Calculations on orthorhombic FeHO₄Sn in Pmc2₁, orthorhombic with r2SCAN+U yield a volume of 10.8 Å³/atom.
With HSE, we obtain for cubic BaBiHgK in F4̄3m, cubic a volume of 37.7 Å³/atom.
With r²SCAN, we obtain for monoclinic CoRuSi₂ in P2₁, monoclinic a volume of 12.0 Å³/atom.
Calculations on orthorhombic Fe₂Ge₂Sc in Pbcm, orthorhombic with r²SCAN yield a volume of 14.5 Å³/atom.
Calculations on monoclinic CuRb₂Se₄Ta in C2, monoclinic with r2SCAN+rVV10 yield a volume of 30.2 Å³/atom. When CuRb2Se4Ta (Fddd) is measured, the volume is 31.01 Å³/atom (diffraction).
Calculations on cubic BiLiNi in F4̄3m, cubic with r²SCAN yield a volume of 18.4 Å³/atom.
With GGA-PBE, we obtain for hexagonal Ge₂Lu₄Pt₃ in P6̄2m, hexagonal a volume of 20.2 Å³/atom.
With r2SCAN+D4, we obtain for SbAsF8 in P1 a volume of 16.0 Å³/atom. In the lab, SbAsF8 (P21/m) shows a volume of 15.48 Å³/atom (diffraction).